Computed values

1. ZrS3 in P21/m, +2.25% shear strain between [001] and [010]: PET-MAD-S 1.6+D3(BJ) (machine-learned potential) elastic strain energy 0.698 meV atom⁻¹, shear stress 0.476 GPa
2. TiBa6O8 in Fm-3m, cubic: r²SCAN ΔE_f -2.93 eV atom⁻¹
3. TaSrNO2 in Pmc21, orthorhombic: HSE06 calculated E_g^dir 2.315 eV, median energy of optical transitions 8.092 eV [experimental value: TaSrNO2 (I4/mcm): band gap = 2.1 eV]
4. AlTl2F6 in C2/m, monoclinic: mBEEF (remark: doubtful: it includes the strain energy of another functional's geometry) ΔE_f -2.69 eV atom⁻¹
5. MnIn3Cd2S8 in R-3m, rhombohedral: MGGAC density of states N(E) averaged over approximately E_F ± 0.4 eV 0.148 states/eV per atom, spin polarization P close to the Fermi level 99.83 %, maximum spin magnetic moment on a single atom 4.052 μ_B
6. Sb4As2SeS2 in P1, triclinic, Cm site ordering: PBEsol ρ 5.647 g/cm^3, mean NN distance 2.693 Å
7. double perovskite YBa2SbO6: G0W0+BSE E_b (lowest direct exciton) 0.683 eV, reflectance at 589 nm 10.95 %, n(589 nm) 1.989
8. V5Ge3 in P63/mcm, hexagonal, ε_biax = +3% in the (0001) plane: PBEsol atomic volume 14.2 Å^3/atom [experimental value: unstrained V5Ge3 (P63/mcm): volume = 14.23 Å³/atom (diffraction)]
9. Tl2Ba3P4 in C2/c, monoclinic: HSE06 calculated E_gap 1.27 eV
10. CdFeGe2As4 in I-4, tetragonal: MACE-MPA-0 (machine-learned potential) shear modulus (VRH average) 16.22 GPa, modulus of elasticity (Hill average) 44.10 GPa, C11 62.51 GPa, C12 49.24 GPa, C13 44.09 GPa, C33 69.08 GPa
11. silicon monotelluride (SiTe) in C2, monoclinic: HSE06+D3 atomic volume 31.1 Å^3/atom
12. silicon mononitride (SiN) in Pnnm, orthorhombic, pressure: 8 GPa: HSEsol calculated E_gap 2.61 eV
13. SnGeSSe in P21/m, monoclinic, ε_biax = +2% in the (001) plane: r2SCAN+rVV10 largest Ge–ligand distance in the first coordination shell 2.605 Å, lattice strain perpendicular to the (001) planes -1.106 %
14. GaCdSiN3 in Cc, monoclinic, at the lattice parameters of ZnGaSiN3: HSE06+BSE reflectance at 589 nm 16.03 %, n(589 nm) 2.335
15. Al5Cu2NiRu2 in Cm, monoclinic: vdW-DF density of states N(E) averaged over approximately E_F ± 0.2 eV 0.419 states/eV per atom
16. FeUAs2 in P4/nmm, tetragonal: LDA density of states N(E) averaged over approximately E_F ± 0.2 eV 1.585 states/eV per atom, maximum spin magnetic moment on a single atom 0.000 μ_B
17. tungsten(IV) oxide (WO2) in Fm-3m, cubic: PBEsol compression modulus 328 GPa
18. Al2B4N3As3 in Amm2, orthorhombic: rVV10 ΔE_f -0.15 eV atom⁻¹
19. NiPd3Au3Al in C2/c: PBEsol atomic volume 14.8 Å^3/atom
20. Al2ZnTa in P4/mmm, tetragonal: WC ΔE_f -0.18 eV atom⁻¹
21. demicheleite-(Br) (BiSBr) in Pnma, +1.2% biaxial strain in the (010) plane: LDA calculated E_g^dir 1.851 eV [experimental value: BiSBr (Pnma): smallest direct gap = 2.25 eV (nanostructure, optical absorption)]
22. InSbSeTe2 in R3m, rhombohedral, pressure: 4 GPa: r2SCAN+D3(BJ) atomic volume 27.4 Å^3/atom
23. ZrNb2Pb3O9 in P-3m1, trigonal: MACE-MPA-0 (machine-learned potential) shear modulus (VRH average) 48.18 GPa, modulus of elasticity (Hill average) 130.6 GPa, C11 212.2 GPa, C12 112.4 GPa, C13 126.1 GPa, C33 205.0 GPa
24. Hg3SnSe4 in I-42m, tetragonal: HSE06 atomic volume 31.6 Å^3/atom